DFT results

Q: What does HSE06 hybrid DFT give for zinc-blende magnesium telluride?
A: The calculated band gap is 3.32 eV.
In the lab, it shows a band gap of 3.6 eV.